DFT results

[GGA-PBEsol] tetragonal rutile VO2: volume per atom = 9.6 Å^3/atom [expt.: volume = 9.77 Å³/atom (diffraction)]
[LDA (VWN)] W2C [Pbcn, no. 60]: electronic DOS in a window of about ±0.4 eV centered on the Fermi energy = 0.488 states/eV per atom
[GW (G0W0 from PBE)] InPS2Te2 [C2, no. 5], ε_biax = -3% in the (001) plane, all other strains zero: computed E_g (direct) = 0.747 eV
[GGA-PBE] HfZrTiN3 [Imm2, no. 44]: electronic DOS in a window of about ±0.2 eV centered on the Fermi energy = 0.398 states/eV per atom
[MACE-MPA-0 (machine-learned potential)] Hf2TiNb2N5 [Immm, no. 71], (010) biaxial strain, ε = +2.25%: volume per atom = 11.4 Å^3/atom
[GGA-PBEsol] ordered FeGe0.25Si0.75 [R3, no. 146] (remark: doubtful: it includes the strain energy of another functional's geometry): ΔE_f = -0.48 eV atom⁻¹
[LAK] ordered Ge0.75Si0.25O2 [C2/m, no. 12], uniaxial [001] strain of -1%: m_e* = 0.32 mₑ
[GGA-PBEsol] PtGeO2 [R-3m] (remark: doubtful): ρ × λ parallel to the c axis = 19.91 10⁻¹⁶ Ω m²
[MACE-MPA-0 (machine-learned potential)] Ga5AlAs6 [C222, no. 21] (remark: without LO-TO splitting): highest-frequency Γ mode without LO–TO splitting = 333 cm⁻¹
[GGA-PBE] Sc2InN3 [C2/m, no. 12], C2/m ordering, 44% unlike pairs: total energy with respect to the C2/m configuration with 50% unlike-atom pairs = -5.279 meV atom⁻¹
[HSE06@PBE] scheelite SrWO4: computed E_g (direct) = 6.215 eV
[GGA-PBEsol] NbAs [I41md, no. 109], (001) biaxial strain, ε = +2.4%: unit-cell parameter a = 3.524 Å, lattice constant c = 11.32 Å, calculated density = 7.930 g/cc, mean nearest-neighbor separation = 2.617 Å, shortest Nb nearest-neighbour distance = 2.617 Å, maximum first-shell bond length around niobium = 2.647 Å [expt.: unstrained NbAs (NbAs type, I41md): a = 3.452, c = 11.68 Å; unstrained NbAs (tetragonal, I41md): density = 7.93 g/cm³]
[SevenNet-l3i5 (machine-learned potential)] ordered YSc2.5Ga0.5N4 [P4/mmm, no. 123], (001) biaxial strain, ε = +2%: lowest optical-branch frequency at the BZ center (negative for an imaginary mode) = -133.2 cm⁻¹
[r²SCAN] Hf3CN2 [P21/m, no. 11], (001) biaxial strain, ε = -2%: volume per atom = 11.5 Å^3/atom
[r²SCAN] Li2HgI4 [I-4, no. 82]: m_e* = 0.50 mₑ
[PBE+D3(BJ)] V2O5 [P-1, no. 2]: maximum first-shell bond length around oxygen = 2.010 Å
[r²SCAN] ZrMoN2 [P-3m1, no. 164]: volume per atom = 11.1 Å^3/atom
[PET-OMAD-S (machine-learned potential)] Li2GeMoO6 [R-3, no. 148], external pressure of 4 GPa: volume per atom = 9.3 Å^3/atom
[SCAN] TiBiAl2O6 [R32, no. 155]: magnetization M = 0.10 μB per atom
[PBE+D3(BJ)] Cd6S3Se2Te [P4/mmm, no. 123], external pressure of 2 GPa: volume per atom = 21.9 Å^3/atom
[GGA-PBEsol] Ir7Ni [C2/m, no. 12], (100) biaxial strain, ε = +2.4%: maximum first-shell bond length around iridium = 2.761 Å, perpendicular strain ε_⊥ along the (100) normal = -1.329 %
[HSE06@PBE] PtSe2, sheet, on the lattice of HfSe2: ionization energy = 6.16 eV
[PBE0@PBE] ordered Sn0.5Si0.25Ge0.25O2 [Immm, no. 71], (001) biaxial strain, ε = +1%: computed VBM–CBM gap = 3.33 eV
[PW91] SnPb5Si2 [P3m1, no. 156]: electronic DOS in a window of about ±0.2 eV centered on the Fermi energy = 0.256 states/eV per atom
[GGA-PBEsol] CaLa2CrO6 [R-3, no. 148]: electronic DOS in a window of about ±0.2 eV centered on the Fermi energy = 0.571 states/eV per atom, spin polarization around the Fermi energy = 100 %, max. atomic spin moment m_s = 1.830 μ_B
[GGA-PBEsol] ZrSiC2 [R3m, no. 160], external pressure of 2.5 GPa: m_e* = 0.73 mₑ
[GGA-PBE] Al3P2As [P3m1, no. 156], uniaxial [0001] strain of -3.6%, laterally clamped: elastic strain energy = 13.94 meV atom⁻¹, longitudinal stress in uniaxial tension (+) or compression (−) = -5.807 GPa
[PBE+D3(BJ)] WReS2Te2 [P-6m2], at 6 GPa: unit-cell parameter a = 3.187 Å, lattice constant c = 12.57 Å, calculated density = 10.36 g/cc, mean nearest-neighbor separation = 2.550 Å, average nearest-neighbor distance at the 6-coordinate Re site = 2.691 Å
[HSE] YPbAsI2 [P-6m2, no. 187]: computed VBM–CBM gap = 1.19 eV
[PET-MAD-S 1.6 (machine-learned potential)] HfZrNbN3 [P3m1, no. 156] (remark: without LO-TO splitting): highest-frequency Γ mode without LO–TO splitting = 523 cm⁻¹
[RPBE] Zn3SeTe2 [P3m1, no. 156]: computed E_g (direct) = 0.827 eV
[GGA-PBEsol] AuBiOSe [R3m, no. 160]: calculated density = 10.89 g/cc, mean nearest-neighbor separation = 2.486 Å, unit-cell parameter a = 3.957 Å, lattice constant c = 16.90 Å, average nearest-neighbor distance at the 6-coordinate O site = 2.614 Å